Computed values

BiScO3 [Pm-3m] by GGA-PBEsol → mean atomic volume 13 Å³ per atom [observed: BiScO3 (C2): volume 13.73 Å³/atom (diffraction)]
BaSnF6 [R-3], +1.5% biaxial strain in the (0001) plane by DFT-LDA → calculated Eg 5.1 eV
Hf2CN [P2/m] by optB88-vdW → electronic DOS in a window of about ±0.4 eV centered on the Fermi energy 0.223 states/eV per atom
Ni2SbBr [P-4m2] by GGA-PBEsol (remark: without LO-TO splitting) → highest optical phonon frequency at Γ 276 cm-1
InGaS3 [R32] by DFT-LDA (remark: without LO-TO splitting) → highest optical phonon frequency at Γ 360 cm-1
Cu4BN2Cl [P4/mmm] by GGA-PBEsol → lowest zone-center optical phonon frequency (negative if imaginary) -25.77 cm-1
ordered PbHf0.5Zr0.5O3 [P4/mmm] by SevenNet-0 (machine-learned potential) → formation energy from the elements -2.5 eV atom⁻¹
Ga6InN7 [R-3m], at 6 GPa by GGA-PBEsol → mean atomic volume 10 Å³ per atom
Cs2BiVO4 [C2] by PET-OMat-S+D3(BJ) (machine-learned potential) (remark: without LO-TO splitting) → highest optical phonon frequency at Γ 585 cm-1
Cs2SnI6 [Fm-3m], +2% uniaxial strain along [111] by WC → E_strain 1.396 meV atom⁻¹, tension-positive uniaxial stress 0.527 GPa
rhombohedral Pb3P2O8, +1% biaxial strain in the (11-20) plane by rev-vdW-DF2 → calculated lowest direct band-gap energy E_dir 3.441 eV
TiRuO4 [Cmmm], +3% biaxial strain in the (100) plane by r²SCAN → magnetic moment per atom 0.3 Bohr magnetons per atom
ZrMoN2 [P-6m2], +2% biaxial strain in the (0001) plane by SevenNet-l3i5 (machine-learned potential) → mean atomic volume 12 Å³ per atom
Li4SrTe2Br2 [P4/mmm], on the lattice of Li4SrSe2Br2 by GGA-PBE → average nearest-neighbor distance 2.688 angstrom, mean distance between the tellurium site and the 4 closest atoms 2.532 angstrom
CrTaTe4 [P2/m] by LDA (VWN) → electronic DOS in a window of about ±0.2 eV centered on the Fermi energy 0.453 states/eV per atom, spin polarisation of the electronic states near the Fermi level -2.41 %, maximum local spin moment 2.581 Bohr magnetons
VFe3N [P4/mmm] by DFT-LDA (remark: doubtful) → mean atomic volume 10 Å³ per atom
ZrNb3O8 [C222], on the lattice of ZrTi3O8 by GGA-PBEsol → electronic DOS in a window of about ±0.4 eV centered on the Fermi energy 0.586 states/eV per atom
6H-SiC, +1.6% biaxial strain in the (0001) plane, other dimensions held by GFN1-xTB (tight binding) → E_strain 9.134 meV atom⁻¹, ⟨σ∥⟩ (tension positive) 7.821 GPa
K2TaNbO6 [Amm2] by PBE0@PBE → calculated lowest direct band-gap energy E_dir 4.817 eV
HfMoN2 [P-6m2] by DFT-LDA → electronic DOS in a window of about ±0.2 eV centered on the Fermi energy 0.444 states/eV per atom, average band velocity magnitude at EF 4.453 10⁵ m/s
IrCo6 [Cmcm] by GGA-PBEsol → mean atomic volume 12 Å³ per atom
ordered Sn0.25Si0.75O2 [Pmm2], -1% uniaxial strain along [001] by GGA-PBE → lattice parameter along the a axis 6.238 angstrom, lattice parameter b 6.250 angstrom, unit cell dimension c 5.626 angstrom, mass density 5.011 g/cc, average nearest-neighbor distance 1.804 angstrom, smallest first-neighbour distance of silicon 1.706 angstrom
SnGe2S3 [Cm] by GGA-PBEsol (remark: doubtful: it relaxed to a cell whose proportions differ from the given one's by over 8%) → mean atomic volume 22 Å³ per atom
CdAuSb [P4/nmm], at 4 GPa by vdW-DF-cx → total density of states (TDOS) at EF 0.240 states/eV per atom